Computed values

Crystal; Symmetry; Case; Theory; Remark; Result; measured
Cs5Cd2As3; I4/mmm; -; PET-OMat-S (machine-learned potential); -; "single-crystal elastic constant C44 7.94 GPa; Poisson's ratio from the Hill-averaged bulk and shear moduli 0.311"; -
Li2AgSn; F-43m, cubic; -; PET-MAD-S 1.6 (machine-learned potential); -; volume per atom 17 Å^3/atom; volume 17.58 Å³/atom (diffraction)
Sb2TaNbS8; -; two-dimensional structure, biaxial in-plane strain ε = -1%; PBE; -; "energy relative to the unstrained structure 2.305 meV per atom; mean in-plane 2D stress (positive = tensile) -0.948 N/m"; -
orthorhombic perovskite BaTiO3; -; +1.5% equibiaxial strain in (010), other strain components zero; HSE06; -; calculated E_g^dir 3.921 eV; unstrained BaTiO3 (tetragonal, P4mm): smallest direct gap 3.05 eV (single crystal, 298 K, from k^2 extrapolation, optical absorption edge)
Mg3CdF8; Amm2, orthorhombic; -; SevenNet-l3i5 (machine-learned potential); -; configurational energy (Pmmm ordering taken as zero) -12.93 meV per atom; -
TlNiSb2; P-4m2, tetragonal; -; PBEsol; without LO-TO splitting; highest-frequency Γ mode without LO–TO splitting 281 cm^-1; -
Cs2Sc2SO3; R-3m, rhombohedral; -; PW91; doubtful; hole eff. mass (directional harmonic avg.) 1.865 m_0; -
HfNbO4; Pmmn, orthorhombic; +1.5% equibiaxial strain in (001), other strain components zero; PBE; doubtful: the average over energy may be far from the value at the Fermi level itself, and can even change the other way; average DOS within approximately ±0.4 eV of the Fermi level 0.506 states/eV per atom; -